Li<sub>2</sub>GeO<sub>3</sub> in Cmc2<sub>1</sub>
functional: vdW-DF2
remark: without LO-TO splitting
highest phonon wavenumber at q = 0 (without LO–TO splitting): 727 cm-1

alpha-KHF<sub>2</sub> in I4/mcm
functional: HSE06+D3
remark: without LO-TO splitting
highest phonon wavenumber at q = 0 (without LO–TO splitting): 1418 cm-1
lab value: highest zone-centre phonon = 1450 cm⁻¹ (infrared absorption between 90 and 293 K)

Si
functional: OFR2
remark: without LO-TO splitting
highest phonon wavenumber at q = 0 (without LO–TO splitting): 514 cm-1
lab value: highest zone-centre phonon = 520 cm⁻¹ (diamond cubic, single crystal, micro-Raman)

CdO in Fm-3m
functional: PBE0
remark: without LO-TO splitting
highest phonon wavenumber at q = 0 (without LO–TO splitting): 250 cm-1
lab value: highest zone-centre phonon = 262 cm⁻¹ (rocksalt, infrared measurements)

bismuthinite (Bi2S3) in Pnma
functional: r²SCANh
remark: without LO-TO splitting
highest phonon wavenumber at q = 0 (without LO–TO splitting): 313 cm-1

cubic diamond (C)
functional: r²SCANh
remark: without LO-TO splitting
highest phonon wavenumber at q = 0 (without LO–TO splitting): 1351 cm-1
lab value: highest zone-centre phonon = 1332 cm⁻¹ (diamond, single crystal, T2g, Raman)

Mn3O4 in I41/amd
functional: r2SCAN
remark: without LO-TO splitting
highest phonon wavenumber at q = 0 (without LO–TO splitting): 629 cm-1
lab value: highest zone-centre phonon = 660 cm⁻¹ (tetragonal spinel, single crystal, 300 K, Raman scattering)

rhombohedral Bi<sub>2</sub>Te<sub>3</sub>
functional: PBEsol
remark: without LO-TO splitting
highest phonon wavenumber at q = 0 (without LO–TO splitting): 139 cm-1
lab value: highest zone-centre phonon = 134 cm⁻¹ (single crystal, 298 K, A1g Raman mode, bulk, Raman spectroscopy)